Formula; Symmetry; Case; observed; Functional; Electron effective mass [m_0]
defect chalcopyrite Ga₂CdSe₄; I-4; +4.5% biaxial strain in the (001) plane, other dimensions held; unstrained Ga2CdSe4 (I-4): electron mass 0.14 m_e (single crystal, 13 K, analysis of measured exciton spectra); mBJ; 0.23
orthorhombic B₃NAs₂; Imm2; -; -; GLLB-SC; 0.36
gamma-AlLiO₂; -; -; -; r2SCAN; 0.48
cubic SrSnO3; Pm-3m; at 4 GPa; -; PBEsol; 0.21
rhombohedral ZrSiC₂; R3m; -; -; r2SCAN+rVV10; 0.51
tetragonal SnZnO₂; P4mm; -; -; vdW-DF2; 0.40
α-MgCl₂; R-3m; -; -; PBE+D3(BJ); 0.38
YInGa2O6; P-3m1; +3% biaxial strain in the (0001) plane, other dimensions held; -; LDA; 0.28
BSb; F-43m; -; -; WC; 0.31
tetragonal Sn₂LaKO₆; P4/mmm; -; -; LDA; 0.23
rhombohedral Zn₂MgO₃; R3; +0.8% biaxial strain in the (0001) plane; -; PBEsol; 0.22
Ba2ZnB6O12; R-3; -; -; vdW-DF2; 0.54